Lattice constant a: calculated and measured

Mn5Si3-type Mo5Si3: measured: 7.28 Å (Mn5Si3 type, carbon-stabilised); 7.27 Å (D8_8); 7.256 Å (Mn5Si3 type, Nowotny phase) | calculated: DFT-r2SCAN 7.271 Å; DFT-PBE 7.291 Å
D022 TaPd3 (I4/mmm): measured: 3.88 Å (diffraction); 3.89 Å (TiAl3 type (DO22)) | calculated: DFT (LDA) 3.844 Å; r2SCAN0 3.872 Å; DFT-PBEsol 3.875 Å; revPBE 3.945 Å; PBE0 3.89 Å
DyTiSi (P4/nmm): measured: 4.025 Å (powder X-ray diffraction) | calculated: DFT-PBE 4.059 Å
U2PN2 (P-3m1): measured: 3.805 Å (Ce2O2S type, neutron diffraction); 3.802 Å (hexagonal La2O3 type); 3.803 Å (hexagonal La2O3 type) | calculated: DFT-PBEsol 3.735 Å
SmVO4 (I41/amd): measured: 7.262 Å (zircon-type tetragonal, powder XRD); 7.22 Å (ZrSiO4 type) | calculated: PBE+U 7.353 Å
CdI2-type TiCl2 (P-3m1): measured: 3.561 Å; 3.56 Å (CdI2 type) | calculated: DFT-HSE06 3.7 Å; DFT-PBEsol 3.213 Å; DFT-PBE 3.443 Å; DFT (LDA) 3.179 Å; DFT-r2SCAN 3.612 Å
Hf3SnC2 MAX phase: measured: 3.316 Å (polycrystal); 3.32 Å | calculated: DFT-r2SCAN 3.324 Å
K2NiF4-type Cs2AgF4 (I4/mmm): measured: 4.581 Å (diffraction); 4.59 Å (295 K, neutron powder diffraction) | calculated: DFT-r2SCAN 4.449 Å; DFT-PBE 4.54 Å